At the DFT-PBEsol level, zinc-blende InP (biaxially strained by +3% in the (001) plane, cell otherwise fixed) shows a theoretical smallest direct gap of 0.186 eV. When unstrained InP (F-43m) is measured, the band gap is 1.35 eV (300 K). According to PW91, Sc3InN4 in Cmmm has a theoretical smallest direct gap of 0.753 eV. According to r2SCAN+rVV10, Sb$_{2}$Te$_{3}$ in Pnma, No. 62 (biaxially strained by +3% in the (100) plane) has a theoretical smallest direct gap of 0.643 eV. At the HSE06@PBE level, GeO$_{4}$Sn$_{3}$ in P2$_{1}$, No. 4 (biaxially strained by -3% in the (010) plane) shows a theoretical smallest direct gap of 2.107 eV. According to DFT-PBE, Mg$_{3}$O$_{4}$Zn in Pm$\bar{3}$m, No. 221 (-1.5% uniaxial deformation along [111]) has a theoretical smallest direct gap of 3.167 eV. At the GW (G₀W₀@PBE) level, Si3Sn in P-4m2 (+0.8% biaxial strain in the (001) plane) shows a theoretical smallest direct gap of 0.899 eV. According to PBE0@PBE, Cs2O in R-3m (+3% shear strain between [0001] and [1-100]) has a theoretical smallest direct gap of 3.040 eV. In the lab, unstrained Cs2O (R-3m) shows a smallest direct gap of 2.2 eV (powder, 4.2 K, optical absorption). At the optB88-vdW level, ScGaGeSiO7 in P1 (-2% biaxial strain in the (001) plane) shows a theoretical smallest direct gap of 4.106 eV. At the HSE06@PBE level, Na2H8AsPO10 in Pm shows a theoretical smallest direct gap of 6.402 eV. At the GW (G₀W₀@LDA) level, 1T-SnSe2 in P-3m1 shows a theoretical smallest direct gap of 1.232 eV. Experiment gives it a smallest direct gap of 1.62 eV (optical measurement). At the HSE06@PBE level, GeO$_{2}$Sn in P4/nmm, No. 129 (biaxially strained by +1.5% in the (001) plane, cell otherwise fixed) shows a theoretical smallest direct gap of 2.604 eV. According to HSE06@PBE, MoSeTe in P$\bar{6}$m2, No. 187 (biaxially strained by -1% in the (0001) plane) has a theoretical smallest direct gap of 1.262 eV. According to HSEsol, FH$_{3}$HgMg in Amm2, No. 38 (at p = 4 GPa) has a theoretical smallest direct gap of 1.678 eV. According to HSE06@PBE, galena (PbS) in Fm$\bar{3}$m, No. 225 has a theoretical smallest direct gap of 0.857 eV. When it is measured, the smallest direct gap is 0.41 eV (rocksalt, 300 K). According to PBE0@PBE, Ba2InSbSe5 in Cmc21 (+2.25% uniaxial strain along [001]) has a theoretical smallest direct gap of 2.683 eV. At the PBE0 level, KLaO$_{6}$Sn$_{2}$ in P4/mmm, No. 123 shows a theoretical smallest direct gap of 4.357 eV.